Simulation summary

Q: What does HSE12 give for Hg2Cd3Se4Te (space group Imm2) (-1% biaxial strain in the (100) plane)?
A: The computed VBM–CBM gap is 0.83 eV.

Q: What does GGA-PBEsol give for tetragonal SrNiGa6 (space group P4/mmm, No. 123) (remark: without LO-TO splitting)?
A: The highest-frequency Γ mode without LO–TO splitting is 251 cm-1.

Task: estimate the r²SCAN result for σ-Ta2Al (space group P42/mnm) (-2.4% biaxial strain in the (001) plane).
Answer: a 9.667 Å, length of lattice vector c 5.281 Å, ρ_calc 13.08 g/cm^3, average nearest-neighbour interatomic distance 2.627 Å, shortest Ta–neighbor distance in the first coordination shell 2.622 Å and maximum first-shell bond length around tantalum 3.244 Å
In experiments on unstrained Ta2Al (Nb2Al type, P42/mnm), a = 9.828, c = 5.232 Å. In experiments on unstrained Ta2Al (P42/mnm), the density is 12.774 g/cm³ (X-ray).

Task: estimate the MACE-MPA-0 (machine-learned potential) result for tetragonal La3Ni2N3P2 (space group I4/mmm, No. 139).
Answer: isotropic shear modulus μ (Hill approximation) 68.55 GPa, modulus of elasticity (Hill average) 172.1 GPa, c11 196.9 GPa, c12 59.13 GPa, c13 77.59 GPa and c33 240.4 GPa

Task: estimate the TM result for monoclinic Ba3TaSe6 (space group C2/m, No. 12) (remark: doubtful: it includes the strain energy of another functional's geometry).
Answer: formation energy per atom -1.40 eV atom⁻¹

Task: estimate the MACE-MPA-0 (machine-learned potential) result for tetragonal RuPt4Ni3 (space group I4/mmm, No. 139).
Answer: bulk modulus 241 GPa

Task: estimate the r²SCAN+D3(BJ) result for triclinic In4TeSeS2 (space group P1, No. 1).
Answer: formation energy per atom -0.63 eV atom⁻¹

Q: What does GGA-PBEsol give for trigonal CdMg7S6Se2 (space group P3m1, No. 156)?
A: The hole eff. mass (directional harmonic avg.) is 0.631 m_e.

Q: What does HSE06+D3 give for triclinic C16H4Cl4N4 (space group P-1, No. 2) (external pressure of 0.5 GPa)?
A: The atomic volume is 12.6 Å³ per atom.
When C16H4Cl4N4 (P-1) at ambient pressure is measured, the volume is 12.89 Å³/atom (296 K, diffraction).

Q: What does r²SCAN give for orthorhombic lead niobate (PbNb2O6) (space group Pmma, No. 51)?
A: The atomic volume is 14.3 Å³ per atom.
As measured, PbNb2O6 (R3m) has a volume of 13.62 Å³/atom (diffraction).

Q: What does PET-OMat-S (machine-learned potential) give for triclinic Cu3Te6BrCl2 (space group P1, No. 1)?
A: The bulk modulus is 19 GPa.

Task: estimate the MGGAC result for trigonal NbPt2SSe5 (space group P3m1, No. 156).
Answer: computed VBM–CBM gap 0.00 eV

Task: estimate the r²SCAN result for Sn6Si3C (space group R3m).
Answer: formation energy per atom 0.41 eV atom⁻¹

Q: What does GGA-PBEsol give for trigonal MgZn5Te6 (space group P3m1, No. 156)?
A: The formation energy per atom is -0.46 eV atom⁻¹.

Q: What does r²SCAN give for rhombohedral CaNi4In2Sn (space group R-3m, No. 166)?
A: The density of states within about 0.2 eV of the Fermi energy is 0.494 states/eV per atom.

Q: What does HSE give for bcc elemental tin (external pressure of 1.5 GPa)?
A: The density of states within about 0.2 eV of the Fermi energy is 0.499 states/eV per atom and the average electron speed at the Fermi level is 17.28 10⁵ m/s.

Q: What does r²SCAN-L give for SrAuSe2 (space group C2/m) (remark: doubtful: the cells may differ in a second way, such as a distortion that only some of them made, so their differences needn't come from the stated change)?
A: The atomic volume is 27.8 Å³ per atom.

Q: What does MACE-MPA-0+D3(BJ) (machine-learned potential) give for orthorhombic carbon dioxide (CO2) (space group Pnma, No. 62) (remark: doubtful: it relaxed to a cell whose proportions differ from the given one's by over 8%)?
A: The formation energy per atom is -1.51 eV atom⁻¹.

Q: What does mBEEF give for ZrTaCoSi2 (space group I-4m2)?
A: The magnetization M is 0.40 μ_B/atom.

Task: estimate the HSEsol result for FeNi3 (space group I4/mmm).
Answer: computed VBM–CBM gap 0.00 eV

Task: estimate the PET-OMat-S (machine-learned potential) result for tetragonal V2MoSi2 (space group P4/mbm, No. 127).
Answer: atomic volume 13.6 Å³ per atom

Task: estimate the AM05 result for CsCl-type calcia.
Answer: atomic volume 12.2 Å³ per atom
In the lab, CaO (Fm-3m) shows a volume of 13.94 Å³/atom (298 K, diffraction).

Task: estimate the rev-vdW-DF2 result for monoclinic SbSe2 (space group C2/m, No. 12) (initial space group C2/m).
Answer: computed minimum direct band gap 0.546 eV

Task: estimate the EAM (force field) result for rhombohedral Co3Cu2 (space group R-3m, No. 166).
Answer: lowest zone-center optical phonon frequency (negative if imaginary) 69.29 cm-1